First-principles data

- trigonal HgSiCS (P3m1, #156): RPBE average volume per atom 16.7 Å3/atom
- tetragonal ordered HgSe0.5Te0.5 (P-4m2, #115): MACE-MPA-0 (machine-learned potential) average volume per atom 34.1 Å3/atom
- trigonal MoTaTe4 (P-3m1, #164): rev-vdW-DF2 average volume per atom 26.1 Å3/atom
- monoclinic WTaS2Se2 (C2/m, #12): PBE+D3(BJ) average volume per atom 19.2 Å3/atom
- tetragonal ordered In0.6Ga0.4As (I-4m2, #119), -0.5% biaxial strain in the (100) plane: CHGNet 0.3.0 (machine-learned potential) average volume per atom 27.2 Å3/atom
- cubic barium titanium oxide (Pm-3m, #221), +1.5% uniaxial strain along [110]: rigid-ion Morse (force field) average volume per atom 12.9 Å3/atom; vs experiment: unstrained BaTiO3 (Pm-3m): volume = 12.86 Å³/atom (diffraction)
- trigonal Sn2S2SeTe (P3m1, #156): r2SCAN+rVV10 average volume per atom 26.0 Å3/atom
- TiVSi4 (F222), -2% biaxial strain in the (100) plane: PBEsol average volume per atom 12.7 Å3/atom
- monoclinic SnTiSe4 (P2/m, #10): r2SCAN+D3(BJ) average volume per atom 24.2 Å3/atom
- magnesium metagermanate ilmenite, at 2.5 GPa: PBE (remark: doubtful: the cell isn't fully relaxed) average volume per atom 10.2 Å3/atom; vs experiment: MgGeO3 (R-3) at ambient pressure: volume = 9.67 Å³/atom (diffraction)
- hexagonal NiFe11 (P-6m2, #187): PBE (remark: doubtful) average volume per atom 10.4 Å3/atom
- orthorhombic In11Co6Gd5 (Cmmm, #65): PBE+U average volume per atom 21.1 Å3/atom
- rhombohedral VTiC2 (R-3m, #166): PBE average volume per atom 9.6 Å3/atom
- cubic SnZrBa2O6 (Fm-3m, #225): LDA average volume per atom 13.9 Å3/atom
- Co6Mn (P-3m1): PET-OMat-S (machine-learned potential) average volume per atom 10.7 Å3/atom
- tetragonal Pb2BiKO6 (I-42m, #121): r2SCAN+rVV10 average volume per atom 14.5 Å3/atom